{"compound": "cubic Mn1 O4 V2", "space_group": "Fd-3m, #227", "method": "LAK", "spin magnetic moment μS on the manganese atom [μ_B]": 3.98, "spin magnetic moment μS on the vanadium atom [μ_B]": 1.56, "experiment": "ordered moment 4.2 μB (for Mn, roughly, at 5 K, by neutron diffraction, on a powder), ordered moment 1.3 μB (for V, roughly, at 5 K, by neutron diffraction, on a powder)"}
{"compound": "scheelite-type SrWO4", "method": "HSE06", "remark": "the highest of several in any direction", "zone-centre longitudinal optic mode frequency [cm-1]": 921}
{"compound": "tetragonal Ge1 O4 Zr1", "space_group": "I41/a, #88", "method": "PBE", "modulus of elasticity in shear (isotropic) [GPa]": 83.6, "isotropic Young's modulus [GPa]": 220, "polycrystalline Poisson's ratio ν": 0.318, "elastic stiffness coefficient c11 [GPa]": 380, "elastic stiffness coefficient c12 [GPa]": 161, "elastic stiffness coefficient c13 [GPa]": 123}
{"compound": "orthorhombic In2 Te3", "space_group": "Imm2, #44", "method": "revPBE+D3", "a [Å]": 4.333, "b-axis lattice constant [Å]": 13.037, "unit-cell edge length c [Å]": 6.114}
{"compound": "ilmenite NaBiO3", "space_group": "R-3, #148", "method": "PBEsol", "volume per atom [Å³/atom]": 14.6, "experiment": "volume 14.31 Å³/atom (diffraction)"}
{"compound": "orthorhombic Ba1 O5 Tm2 Zn1", "space_group": "Pnma, #62", "method": "HSEsol", "remark": "4f levels left out", "computed minimum direct energy gap [eV]": 4.70}
{"compound": "rock-salt TaC", "space_group": "Fm-3m, #225", "method": "MACE-MPA-0 (a learned potential that was trained on PBE), at its own relaxed structure and not DFT's", "volume per atom [Å³/atom]": 11.2, "experiment": "volume 11.04 Å³/atom (diffraction)"}
{"compound": "CaC2-type LuC2", "space_group": "I4/mmm, #139", "method": "PBEsol", "a [Å]": 3.511, "unit-cell edge length c [Å]": 5.993, "experiment": "a = 3.563, c = 5.964 Å (diffraction)"}